{"compound": "MgHf₄Co₅", "space_group": "P4/mmm", "method": "LAK", "electronic DOS in a window of about ±0.2 eV centered on the Fermi energy [states/eV per atom]": 1.007}
{"compound": "Zn₂Si₂P₃Bi", "space_group": "C2", "method": "PBEsol", "remark": "without LO-TO splitting", "maximum zone-center phonon frequency (no LO-TO splitting) [cm^-1]": 461}
{"compound": "ScTa3", "space_group": "Fm-3m", "method": "BEEF-vdW", "electronic DOS in a window of about ±0.2 eV centered on the Fermi energy [states/eV per atom]": 1.647, "Fermi velocity averaged over the Fermi surface [10⁵ m/s]": 3.690}
{"compound": "Ga₂AlB₂N₅", "space_group": "R3m", "method": "r2SCAN", "length of lattice vector a [Å]": 2.944, "cell parameter along the c axis [Å]": 36.09, "density ρ [g/cm³]": 4.745, "avg. NN distance rNN [Å]": 1.698}
{"compound": "CrSeO6", "space_group": "P4/mmm", "method": "CHGNet 0.3.0 (machine-learned potential)", "min. optical phonon freq. at Γ (imag. as negative) [cm^-1]": -322.4}
{"compound": "Au₂PbSb", "space_group": "P4/mmm", "method": "rSCAN", "electronic DOS in a window of about ±0.2 eV centered on the Fermi energy [states/eV per atom]": 0.437, "Fermi velocity averaged over the Fermi surface [10⁵ m/s]": 11.25}
{"compound": "CsHP2MoO9", "space_group": "P21/c", "experimental value": "volume 15.16 Å³/atom (diffraction)", "method": "HSE06", "cell volume per atom [Å³ per atom]": 16.3}
{"compound": "HfNiSi₃", "space_group": "P2/m", "system": "-1.6% biaxial strain in the (100) plane", "method": "r2SCAN", "longest Ni bond length in the first coordination shell [Å]": 2.257, "lattice strain perpendicular to the (100) planes [%]": 1.221}
{"compound": "C₁₂H₁₂Br₂Cl₂CuN₂", "space_group": "P1̄", "experimental value": "a = 6.095, b = 7.472, c = 9.565 Å (single crystal, 111 K, single-crystal X-ray diffraction, on the paper's own axes)", "method": "r2SCAN+D3(BJ)", "length of lattice vector a [Å]": 6.141, "lattice parameter b [Å]": 7.288, "cell parameter along the c axis [Å]": 9.450, "density ρ [g/cm³]": 2.152, "avg. NN distance rNN [Å]": 1.293}
{"compound": "MgMoN2", "space_group": "R-3m", "experimental value": "MgMoN2 (P63/mmc): volume 9.68 Å³/atom (298 K, diffraction)", "method": "r2SCAN", "cell volume per atom [Å³ per atom]": 9.8}
{"compound": "Ni₃Rh₃Al₂", "space_group": "Pmmm", "system": "on the lattice of Pt3Rh3Al2", "method": "PBEsol", "magnetic moment [μB/atom]": 0.10}
{"compound": "InGaSe₂", "space_group": "P4/mmm", "method": "PBEsol", "calculated band gap [eV]": 0.00}
{"compound": "Se₂F", "space_group": "C2/m", "method": "LDA", "remark": "doubtful: the smearing may have much effect on the result", "bulk modulus B [GPa]": 38}
{"compound": "CuBGe₄N₄", "space_group": "P4̄3m", "method": "PBEsol", "remark": "without LO-TO splitting", "maximum zone-center phonon frequency (no LO-TO splitting) [cm^-1]": 1098}
{"compound": "Ga₂NP", "space_group": "Cm", "method": "optB88-vdW", "remark": "doubtful: it includes the strain energy of another functional's geometry", "ΔEf [eV/atom]": -0.34}
{"compound": "C₁₈H₁₄O₂S₂", "space_group": "P1̄", "system": "at 4 GPa", "method": "LDA", "remark": "doubtful", "effective mass of electrons [mₑ]": 0.91}
{"compound": "Mg2ZnAs2", "space_group": "Ibam", "method": "revPBE0", "remark": "doubtful", "calculated band gap [eV]": 0.93}
{"compound": "Be2Cd3SSe4", "space_group": "I-4m2", "system": "+3% biaxial strain in the (001) plane", "method": "PBEsol", "cell volume per atom [Å³ per atom]": 23.1}
{"compound": "Ti₅Cd₃", "space_group": "Cmmm", "method": "PBEsol", "bulk modulus B [GPa]": 109}
{"compound": "CaCd3Se2Te2", "space_group": "P3m1", "method": "r2SCAN", "density ρ [g/cm³]": 4.847, "avg. NN distance rNN [Å]": 2.749, "length of lattice vector a [Å]": 4.534, "cell parameter along the c axis [Å]": 15.21, "⟨dNN⟩ (Ca site, 4-fold coordination) [Å]": 2.999}
{"compound": "TiCuAgF₈", "space_group": "P3m1", "system": "at 4 GPa", "method": "BEEF-vdW", "remark": "doubtful", "electronic DOS in a window of about ±0.4 eV centered on the Fermi energy [states/eV per atom]": 0.528, "maximum site-projected spin moment [μ_B]": 0.329}
{"compound": "C₂H₁₂Ga₂N₂", "space_group": "P2₁/c", "system": "+2.25% shear strain between [001] and [010]", "method": "rVV10", "ΔE vs. the undeformed cell [meV/atom]": 0.158, "τ [GPa]": 0.223}
{"compound": "Li₄IrO₄", "space_group": "I4/m", "method": "PBEsol", "remark": "not the ground state; without LO-TO splitting", "maximum zone-center phonon frequency (no LO-TO splitting) [cm^-1]": 714}
{"compound": "mawsonite (Cu₆Fe₂SnS₈)", "experimental value": "volume 18.22 Å³/atom (diffraction)", "method": "r2SCAN", "remark": "not the ground state", "cell volume per atom [Å³ per atom]": 18.0}